First-principles data

Compound; Space group; Functional; Incompressibility [GPa]; lab value
phenacite (Be2SiO4); -; HSEsol; 196; bulk modulus = 212.8 GPa (isotropic average of measured elastic constants)
skutterudite PrRu4P12; -; RPBE; 156; bulk modulus = 207 GPa (give or take 12, at room temperature, by x-ray diffraction under pressure, on a powder)
rock-salt EuTe; Fm-3m; rev-vdW-DF2; 37; bulk modulus = 40 GPa (high-pressure compression)
α-Zr; #194; optB86b-vdW; 98; bulk modulus = 89.24 GPa (298 K)